DFT results

Crystal & Space group & System & Functional & Calculated direct gap Eg,dir [eV] & lab value \\
\hline
Sc₂TaNbO₈ & C2, no. 5 & - & GGA-PBE & 3.611 & - \\
Zr2Se3S & Cm & - & HSE06@PBE & 0.902 & - \\
CdZn₂O₃ & Imm2, no. 44 & (001) plane strained biaxially by +1.5% & GGA-PBE & 0.159 & - \\
RuSi & F4̄3m, no. 216 & - & GW (G0W0 from PBEsol) & 0.764 & RuSi (P213): band gap = 0.26 eV (electrical transport) \\
GeSi5 & Imm2 & - & LDA & 0.985 & - \\
half-Heusler ScNiSb & - & - & GGA-PBEsol & 1.296 & - \\
wurtzite CdS & P6₃mc, no. 186 & (0001) plane strained biaxially by -0.75% & HSE06 & 2.137 & unstrained CdS (P63mc): band gap = 2.42 eV (bulk) \\
CdSnO₃ & C2/m, no. 12 & +2.4% [010] uniaxial strain & HSE06@PBE & 2.252 & unstrained CdSnO3 (Pnma): optical gap = 3.0 eV (at an unstated temperature) \\
BAsO₄ & I4̄, no. 82 & using the BPO₄ cell parameters & WC & 4.820 & - \\
YNbO₄ & P4̄m2, no. 115 & - & HSE06 & 3.464 & YNbO4 (monoclinic fergusonite, C2/c): band gap = 4.55 eV (powder, UV-vis diffuse reflectance) \\
PbZnSSe & P6₃mc, no. 186 & using the PbCdSSe cell parameters & HSE06@PBE & 1.569 & - \\
ordered Ge₀.₅Si₀.₅O₂ & P6₃, no. 173 & - & GGA-PBEsol & 4.275 & - \\